Q: What does r2SCAN give for MoO$_3$ [P6/mmm, no. 191]?
A: The average volume per atom is 14.9 Å³ per atom.
In the lab, MoO3 (Pnma) shows a volume of 12.69 Å³/atom (diffraction).

Task: estimate the r2SCAN+D3(BJ) result for a 2D form of BiBr$_3$ [C2/m, no. 12] (2 layers).
Answer: mean NN distance 2.877 Å, z$_{max}$ − z$_{min}$ of the atomic positions 9.807 Å and mean spacing of neighbouring layers 6.465 Å

Q: What does revPBE+D3(BJ) give for neutral Cu at an interstitial site in Ga$_2$NAs [R3m, no. 160] (28-atom cell)?
A: The electronic density of states near the Fermi level (within about 0.4 eV) is 0.162 states/eV per atom.

Q: What does PBE give for the Cs$_3$BrI$_2$ (100) surface [Cmmm, no. 65] (15.7 Å film) (remark: doubtful: it includes the strain energy of another functional's geometry)?
A: The surface energy γ is 0.09 J/m^2.

Q: What does GFN1-xTB (tight binding) give for 3C-SiC [F-43m]?
A: The polycrystalline longitudinal sound velocity is 11.46 km s⁻¹, the polycrystalline shear wave velocity is 6.818 km s⁻¹ and the Debye temperature Θ$_D$ from the average sound velocity is 1002 K.
In experiments on it, the longitudinal speed of sound is 11.2 km/s (cubic) and the Debye temperature is 1200 K (3C). In experiments on SiC (phase not stated), the transverse speed of sound is 7.5 km/s (ceramic, 298 K, hot-pressed).

Q: What does PET-OMat-S (machine-learned potential) give for ScAlN2 [R-3m]?
A: The average volume per atom is 10.0 Å³ per atom.

Q: What does PBE+D3 give for a sheet of SrSbSe3?
A: The electron affinity is 4.82 eV.

Q: What does HSE06@PBE give for the PbZrS$_3$ (010) surface [Pnma, no. 62] (5.6 Å film)?
A: The theoretical E$_g$^dir is 2.610 eV.

Task: estimate the PBEsol result for a neutral O vacancy (next to 1 Si) in MgSiO3 [C2/m] (30-atom cell, from the pure elements).
Answer: E$_{form}$ 5.85 eV

Q: What does WC give for the hcp Ir (10$\bar{1}$0) surface [P6$_3$/mmc, no. 194] (11.8 Å film) (remark: doubtful: it includes the strain energy of another functional's geometry)?
A: The surface energy γ is 2.65 J/m^2.

Task: estimate the PET-MAD-S 1.6 (machine-learned potential) result for the WMoGeSi$_3$ (010) surface [Amm2, no. 38] (9.2 Å film).
Answer: surface energy γ 1.97 J/m^2

Task: estimate the PW91 result for the Au$_2$Cu$_3$ (001) surface [C2/m, no. 12] (11.1 Å film) (remark: doubtful: it includes the strain energy of another functional's geometry).
Answer: surface energy γ 1.42 J/m^2
Experiment gives Cu0.6Au0.4 (alloy) a mean surface energy of 0.93 J/m² (1123 K).

Task: estimate the LDA result for the (110) surface of zinc-blende NbN [F-43m] (16.8 Å film) (remark: doubtful: it includes the strain energy of another functional's geometry).
Answer: surface energy γ 0.93 J/m^2

Task: estimate the rSCAN result for neutral Zr on the Al site in Zr$_4$Al$_3$ [Cmmm, no. 65] (28-atom cell).
Answer: electronic density of states near the Fermi level (within about 0.4 eV) 0.691 states/eV per atom

Task: estimate the PBEsol result for a neutral As-on-Na antisite in NaZnAs [P4/nmm] (24-atom cell).
Answer: theoretical E$_{LUMO}$ − E$_{HOMO}$ 0.000 eV

Q: What does AM05 give for Ag substituting for Cd in CdGa$_2$GeN$_4$ [I$\bar{4}$, no. 82] (under +1.5% of biaxial strain in the (001) plane, 1 in 4) (remark: doubtful)?
A: The net spin magnetisation per cell is 0.333 μ_B and the largest local magnetic moment (spin contribution) is 0.085 μ_B.

Task: estimate the r2SCAN+rVV10 result for Nb2S5 [Pmmn].
Answer: average volume per atom 27.7 Å³ per atom

Q: What does vdW-DF-C09 give for Hf$_{11}$AlN$_{16}$ [P$\bar{4}$m2, no. 115] (remark: doubtful)?
A: The largest local magnetic moment (spin contribution) is 0.033 μ_B.

Q: What does MACE-MPA-0 (machine-learned potential) give for the (11-20) surface of HfNbC2 [R-3m] (4.8 Å film)?
A: The surface energy γ is 2.96 J/m^2.

Task: estimate the r2SCAN result for N substituting for C (site 2 of 2) in Zr3Ta3Al2C4 [P-3m1] (8.33% N).
Answer: cell parameter a 3.207 Å, cell length c 19.40 Å, average bond length at the dopant site (6 nearest neighbors) 2.258 Å and volume change per atom -0.467 %

Q: What does LDA give for a neutral Ge vacancy (next to 1 Ge and 3 Si) in Ge$_2$Si [P3m1, no. 156] (24-atom cell, Ge-rich) (remark: doubtful: it includes the strain energy of another functional's geometry)?
A: The E$_{form}$ is 2.73 eV.

Task: estimate the r2SCAN result for a 2D form of ordered In$_{0.5}$Ga$_{0.5}$Se.
Answer: formation energy from the elements -0.58 eV atom⁻¹

Task: estimate the rSCAN result for BaSi [Cmcm, no. 63] (remark: doubtful: it includes the strain energy of another functional's geometry).
Answer: formation energy from the elements -0.48 eV atom⁻¹
As measured, it has a formation enthalpy of -100.2 kJ/mol, or -0.5193 eV/atom (powder, Knudsen effusion vapour pressures).

Q: What does SevenNet-l3i5 (machine-learned potential) give for AlIn5As4Sb2 [C222]?
A: The isotropic shear modulus μ (Hill approximation) is 18.68 GPa, the E$_{VRH}$ is 49.43 GPa, the maximum phonon frequency at Γ (simulation cell) is 293.4 1/cm, the energy relative to the composition-weighted average of In$_3$As$_2$Sb and Al$_3$As$_2$Sb in their I$\bar{4}$m2 forms is -10.65 meV/atom, the ν$_{VRH}$ is 0.323 and the empirically predicted hardness H$_V$ is 2.820 GPa.